fcc La (Fm-3m), +2% biaxial strain in the (001) plane by PBEsol -> atomic volume 34.2 Å³/atom [measured: unstrained La (Fm-3m): volume = 37.30 Å³/atom (diffraction)]
fcc Cu, -1.6% biaxial strain in the (001) plane by MACE-MPA-0 (machine-learned potential) -> energy difference ΔE with respect to the unstrained lattice 2.223 meV per atom, mean in-plane stress σ∥ (positive = tensile) -1.981 GPa
AlH3 (R-3c), -0.75% biaxial strain in the (0001) plane by PBEsol -> ΘD (elastic) 906.2 K
cubic ZnSe, +3% biaxial strain in the (110) plane by PBEsol on HSE06 bands+SOC -> electron mobility (directional average, 300 K) 716.5 cm²/Vs, mean mobility of electrons parallel to the strained plane at room temperature 726.8 cm²/Vs, electron mobility μe normal to the strain plane at room temperature 695.7 cm²/Vs, directionally averaged hole mobility at room temperature 97.87 cm²/Vs, average hole mobility in the strained plane at room temperature 50.83 cm²/Vs, out-of-plane hole mobility at room temperature (normal to the strain plane) 192.0 cm²/Vs [measured: unstrained ZnSe (F-43m): electron mobility = 0.053 m²/(V s) (300 K); unstrained ZnSe (zincblende, F-43m): hole mobility = 28 cm²/(V s) (300 K, intrinsic)]
bcc Ta by PBE -> density of states within about 0.2 eV of the Fermi energy 1.306 states/eV per atom, average Fermi velocity 6.105 10⁵ m/s
In2GaN3 (P-3m1, no. 164) by GW (G₀W₀@PBE) -> calculated min. direct gap 1.195 eV
AlBN2 (Pm, no. 6), +3.6% shear strain between [010] and [100] by GW (G₀W₀@PBE) -> calculated band-gap energy 2.99 eV
β′-AuZn by PBEsol -> atomic volume 15.3 Å³/atom [measured: volume = 16.23 Å³/atom (diffraction)]